DFT results

* Ni2HfSi2 in I4/mmm, (1 0 0) surface, d_slab = 5.6 Å: WC work function φ 4.48 eV
* NbSe2 (niobium diselenide) in P63/mmc, neutral missing niobium atom, supercell of 24 atoms, under niobium-rich conditions: PET-OMAD-S (machine-learned potential) (remark: doubtful: it includes the strain energy of another functional's geometry) formation energy E_f 4.60 eV
* ScGe2GaTe5 in P3m1: r2SCAN+rVV10 mean density of states in a window of roughly ±0.4 eV centred on EF 0.308 states/eV per atom
* Hg2SeS in P-4m2: DFT-LDA ΔE_mix vs. F-43m HgSe and F-43m HgS 4.891 meV/atom
* Ga2AlAs3 in Imm2, (100) surface, 4.0 Å film: DFT (PBE) (remark: doubtful: it includes the strain energy of another functional's geometry) surface energy 0.49 J m-2
* fcc Ir in Fm-3m, Cu substituting for Ir, 1 in 27: DFT (PBEsol) ΔE_sub 0.78 eV
* β-magnesium dichloride in P-3m1, isolated sheet, 3-layer stack: rev-vdW-DF2 hole eff. mass (directional harmonic avg.) 5.150 m_e
* Ru3YB2 in P6/mmm, phosphorus-on-boron substitution, 25% P substitution: DFT (PBE) mean density of states in a window of roughly ±0.4 eV centred on EF 0.550 states/eV per atom
* Si2SnGe in P21/m: SCAN (remark: doubtful: it includes the strain energy of another functional's geometry) ΔEf 0.13 eV/atom
* Ba2H3NSe6 in P-62m: LAK computed band-gap energy 0.40 eV
* Sn8CuAu in C222: r2SCAN meta-GGA (remark: doubtful: it includes the strain energy of another functional's geometry) ΔEf 0.09 eV/atom
* Hf2CN in C2/m, (0 1 0) surface, d_slab = 4.9 Å: rev-vdW-DF2 (remark: doubtful) mean density of states in a window of roughly ±0.2 eV centred on EF 0.491 states/eV per atom
* HgPbSeTe in P63mc, isolated sheet, 1L: PBEsol+D3(BJ) (remark: doubtful) IP 6.00 eV
* PtBiSb in R3, In substituting for Bi (site 1 of 2), 25% In: r2SCAN+rVV10 mean density of states in a window of roughly ±0.4 eV centred on EF 0.416 states/eV per atom
* wurtzite cadmium telluride in P63mc, neutral missing tellurium atom, supercell of 36 atoms, under cadmium-rich conditions: MACE-MPA-0 (machine-learned potential) formation energy E_f 1.63 eV
* Ga3P2As in Imm2, (0 1 0) surface, d_slab = 11.8 Å: SCAN computed minimum vertical band gap 1.647 eV
* rutile germania in P42/mnm, (1 0 0) surface, d_slab = 8.9 Å: PBE+D3 IP 8.40 eV
* Cd2SSe in P3m1, (11-20) surface, d_slab = 6.3 Å: LAK computed minimum vertical band gap 2.444 eV
* Sc4InN5 in Immm: DFT (PBEsol) ΔEf -1.64 eV/atom
* monoclinic lanthanum borate: DFT (PBE) lattice parameter along the a axis 4.200 angstrom, lattice constant b 5.127 angstrom, unit-cell edge length c 6.440 angstrom, D_calc 4.994 g/cc, average nearest-neighbor distance 1.587 angstrom, angle between the a and c axes of the conventional cell 108.5 degrees [lab value: a = 6.348, b = 5.084, c = 4.186 Å (diffraction, on the paper's own axes), density 5.12 g/cm³ (high-temperature monoclinic, X-ray density)]
* YNi2B2C (yttrium nickel borocarbide) in I4/mmm, (1 0 0) surface, d_slab = 5.3 Å: DFT (PBE) mean density of states in a window of roughly ±0.2 eV centred on EF 0.513 states/eV per atom
* C (carbon) in R-3m, boron on a lattice site (site 2 of 2), substitution level 1/64: GFN1-xTB (tight binding) computed energy gap between occupied and unoccupied states 0.000 eV
* orthorhombic platinum silicide, (0 1 0) surface, d_slab = 5.4 Å: PBE+rVV10L mean density of states in a window of roughly ±0.2 eV centred on EF 0.391 states/eV per atom
* Zr2HfSe6 in P-31m, isolated sheet, 1L: PBE+D3(BJ) ΔEf -1.24 eV/atom